DFT results

intermetallic Zr2CoRh (P4/mmm, no. 123); MACE-MPA-0 (machine-learned potential); volume 17.2 Å³/atom
YScSe2 (yttrium scandium selenide) (R-3m, no. 166); MS-B86bl; volume 22.3 Å³/atom
intermetallic NiAu4Ag (P4/mmm, no. 123); SevenNet-l3i5 (machine-learned potential); volume 16.9 Å³/atom
AlNH2 (P3m1); rev-vdW-DF2; volume 9.8 Å³/atom
ZnGa2GeO6 (P-3m1, no. 164); r²SCAN+D3(BJ); volume 11.0 Å³/atom
intermetallic Hf6PtAl2 (P-62m, no. 189), at 2 GPa; GGA-PBEsol; volume 19.4 Å³/atom
InGaS2Te (Cc, no. 9); PET-OMat-S (machine-learned potential); volume 29.9 Å³/atom
CdI2-type SiS2, +1.5% uniaxial strain along [11-20]; HSE06+D3(BJ); volume 17.2 Å³/atom [measured: unstrained SiS2 (I-42d): volume 21.34 Å³/atom (diffraction)]
intermetallic Ti2In (P6_3/mmc, no. 194); HISS; volume 18.1 Å³/atom
SrAuGa3 (I4mm); SevenNet-l3i5 (machine-learned potential); volume 21.9 Å³/atom
Ti4AsN2S (P-6m2, no. 187); HSE06; volume 12.2 Å³/atom
ferroelectric LiNbO3 (R3c, no. 161), +0.5% biaxial strain in the (11-20) plane; PET-OMat-S (machine-learned potential); volume 11.1 Å³/atom [measured: unstrained LiNbO3 (R3c): volume 10.61 Å³/atom (293 K, diffraction)]